Computed values

Mo2S3Se (P3m1), +2.4% uniaxial strain along [11-20]
functional: PBE0@PBE
theoretical lowest direct band-gap energy E_dir: 2.502 eV

MgTiO3 (P4mm)
functional: GW (G₀W₀@PBE)
theoretical lowest direct band-gap energy E_dir: 5.075 eV
experiment: MgTiO3 (geikielite, R-3): band gap = 3.7 eV

HgMg2SeTe2 (I-4m2)
functional: HSE06@PBE
theoretical lowest direct band-gap energy E_dir: 1.440 eV

InTe (P63/mmc), at 2 GPa
functional: HSE06@PBE
theoretical lowest direct band-gap energy E_dir: 1.103 eV
experiment: InTe (P63/mmc): band gap = 2.1 eV (film, 1 layer, scanning tunnelling spectroscopy)